Simulation summary

When triclinic Ca2Ni5O12 (No. 2) is calculated with r2SCAN+U, the mean atomic volume is 11.3 Å³/atom.

We ran DFT-r2SCAN on orthorhombic U2NiP (No. 62) and found that its mean atomic volume is 19.5 Å³/atom.

When TlAl3Te6 (Pm) is calculated with DFT-r2SCAN, the mean atomic volume is 45.5 Å³/atom.

We ran DFT-r2SCAN on tetragonal SrOs2Si2 (No. 139) and found that its mean atomic volume is 18.2 Å³/atom.

We ran DFT-HSE06 on trigonal LuHfSbO6 (No. 149) and found that its mean atomic volume is 12.9 Å³/atom.

When hexagonal PbI2 (lead diiodide) (No. 189) is calculated with DFT-PBE, the mean atomic volume is 37.4 Å³/atom. When PbI2 (R-3m) is measured, the volume is 41.84 Å³/atom (diffraction).

When hexagonal LiLaGe (No. 194) is calculated with DFT-r2SCAN, the mean atomic volume is 23.6 Å³/atom.

We ran r2SCAN+rVV10 on tetragonal LiInSiTe4 (No. 82) and found that its mean atomic volume is 33.2 Å³/atom.

We ran r2SCAN+rVV10 on K2TaCl6 (I4/mmm) and found that its mean atomic volume is 26.2 Å³/atom. Measurements on K2TaCl6 (Fm-3m) find a volume of 27.72 Å³/atom (293 K, diffraction).

When orthorhombic Mn2NiPd7 (No. 65) is calculated with DFT-PBE, the mean atomic volume is 14.7 Å³/atom.

When cubic CsSn2O3F3 (No. 216) is calculated with DFT-r2SCAN, the mean atomic volume is 16.8 Å³/atom.

When orthorhombic Na2CoTe2 (No. 72) is calculated with r2SCAN+rVV10, the mean atomic volume is 27.3 Å³/atom.